Calculated properties

| Formula | Space group | Case | measured | Theory | Remark | Atomic volume [Å3/atom] |
|---|---|---|---|---|---|---|
| α-tungsten trioxide | P4/nmm | uniaxial strain ∥ [001]: +0.75% | unstrained WO3 (P4/nmm): volume 13.83 Å³/atom (diffraction) | PBEsol | - | 14.0 |
| Hf3TaSi8 | C222 | - | - | r2SCAN | - | 15.5 |
| WSe3 (tungsten triselenide) | P4/nmm | - | - | PBE | doubtful: it relaxed to a cell whose proportions differ from the given one's by over 8% | 38.2 |
| Y2VPO8 | I-4m2 | -3% (001) biaxial strain | - | r2SCAN | - | 12.1 |
| rock-salt potassium iodide | - | external pressure of 2 GPa | KI (Fm-3m) at ambient pressure: volume 44.09 Å³/atom (diffraction) | r2SCAN | - | 39.6 |
| WN (tungsten mononitride) | P6_3mc | +4.5% (0001) biaxial strain | unstrained WN (P-6m2): volume 10.23 Å³/atom (diffraction) | PET-OMAD-S (machine-learned potential) | - | 12.1 |
| rhombohedral germanium telluride | - | -0.8% (11-20) biaxial strain | unstrained GeTe (Fm-3m): volume 27.16 Å³/atom (diffraction) | CHGNet 0.3.0 (machine-learned potential) | - | 27.1 |
| AlN (aluminum nitride) | - | - | volume 10.43 Å³/atom (diffraction) | LAK | - | 10.5 |
| Bi6Te5Se | P3m1 | - | - | PET-OMAD-S+D3(BJ) (machine-learned potential) | - | 30.9 |
| MgO (magnesium oxide) | - | external pressure of 5 GPa | MgO (Fm-3m) at ambient pressure: volume 9.35 Å³/atom (300 K, diffraction) | r2SCAN | - | 9.0 |
| Ga3PO7 | R3m | - | volume 11.06 Å³/atom (293 K, diffraction) | PBEsol | - | 11.1 |
| wurtzite aluminum antimonide | - | - | AlSb (F-43m): volume 28.86 Å³/atom (diffraction) | r2SCAN | - | 29.6 |